AuCu2Ag (space group P4/mmm)
functional: r²SCAN
atomic volume: 14 Å³/atom

yttrium cobalt phosphide (Y2Co5P2) (space group P4/mmm)
functional: GGA-PBEsol
atomic volume: 14 Å³/atom

Sc-Pt-Ga compound Sc3PtGa5 (space group P-62m)
functional: mBEEF
atomic volume: 17 Å³/atom

Na-Hg compound NaHg (space group Pmma), 4 GPa, relaxed from Pmma
functional: LDA
atomic volume: 20 Å³/atom
observed: NaHg (Cmcm) at ambient pressure: volume 25.26 Å³/atom (diffraction)

Ta5CoSi2 (space group P-4m2)
functional: PET-OMat-S (machine-learned potential)
atomic volume: 16 Å³/atom

HNZr (space group P4222)
functional: OFR2
atomic volume: 11 Å³/atom

thallous nitrite (TlNO2) (space group P3121), (0001)-plane biaxial strain: -1.2%
functional: MACE-MPA-0 (machine-learned potential)
atomic volume: 18 Å³/atom

C2Hf3NbSi2 (space group P-6m2)
functional: GGA-PBEsol
atomic volume: 15 Å³/atom

nickel gold carbide (Ni3AuC) (space group Pm-3m)
functional: GGA-PBEsol
atomic volume: 11 Å³/atom

C15H7Cl2N4O2 (space group P21/c)
functional: PET-MAD-S 1.6+D3(BJ) (machine-learned potential)
atomic volume: 12 Å³/atom
observed: volume 11.85 Å³/atom (293 K, diffraction)

Cu-Ni compound Cu5Ni3 (space group Cmmm)
functional: SevenNet-0 (machine-learned potential)
atomic volume: 11 Å³/atom

InGa2 (space group I4/mmm)
functional: GGA-PBEsol
atomic volume: 20 Å³/atom

Al5As3InP3 (space group P3m1)
functional: GGA-PBEsol
atomic volume: 22 Å³/atom

Cu4Hg2SiGeS8 (space group Amm2)
functional: SevenNet-l3i5 (machine-learned potential)
atomic volume: 20 Å³/atom

AsP2Te6Tl (space group P21)
functional: GGA-PBEsol
atomic volume: 29 Å³/atom

C6H3F3 (space group C2/c)
functional: r2SCAN+D3(BJ)
atomic volume: 11 Å³/atom
observed: volume 11.65 Å³/atom (233 K, diffraction)

lanthanum yttrium oxide (La7YO12) (space group Pm)
functional: GGA-PBEsol
atomic volume: 15 Å³/atom

HfLaO6Sb (space group P312)
functional: MACE-MPA-0 (machine-learned potential)
atomic volume: 15 Å³/atom

hafnium titanium tungsten carbide (Hf2TiW3C2) (space group P3m1), (0001)-plane biaxial strain: +2.25%
functional: PET-OMat-S (machine-learned potential)
atomic volume: 15 Å³/atom

Cd5S4Te2Zn (space group P3m1)
functional: PET-MAD-S 1.6+D3(BJ) (machine-learned potential)
atomic volume: 27 Å³/atom

V-Cr compound V3Cr4 (space group R-3), at p = 5 GPa
functional: r²SCAN
atomic volume: 12 Å³/atom

TiNbMo2O6 (space group R3)
functional: r²SCAN
atomic volume: 11 Å³/atom

Pt-In compound Pt7In3 (space group C2/m)
functional: GGA-PBEsol
atomic volume: 16 Å³/atom

Ta-Mn-Ru compound Ta4MnRu (space group Pmmn)
functional: PET-OMat-S (machine-learned potential)
atomic volume: 16 Å³/atom

wurtzite cadmium(II) selenide (space group P63mc), ε_[1-100] = -1.2%, uniaxial
functional: Stillinger-Weber (force field)
atomic volume: 28 Å³/atom
observed: unstrained CdSe (P63mc): volume 28.05 Å³/atom (diffraction)

AgLaOSe (space group P4/nmm)
functional: LDA
atomic volume: 19 Å³/atom

ordered BaZn3.5Cd0.5 (space group P-4m2)
functional: PET-OMat-S (machine-learned potential)
remark: doubtful: it relaxed to a cell whose proportions differ from the given one's by over 8%
atomic volume: 24 Å³/atom

Cs2I6Po (space group Fm-3m), (110)-plane biaxial strain: +4.5%
functional: r²SCAN
atomic volume: 51 Å³/atom
observed: unstrained Cs2I6Po (Fm-3m): volume 45.52 Å³/atom (diffraction)

AlAs3Ga2In3Sb3 (space group P31m)
functional: r²SCAN
atomic volume: 29 Å³/atom

hafnium vanadium antimonide (HfVSb) (space group I4/mmm)
functional: PET-MAD-S 1.6 (machine-learned potential)
atomic volume: 19 Å³/atom

lead iridium oxide (Pb6IrO) (space group P-31m)
functional: SevenNet-l3i5 (machine-learned potential)
atomic volume: 27 Å³/atom

Cu2HfP2 (space group P-3m1)
functional: GGA-PBEsol
atomic volume: 15 Å³/atom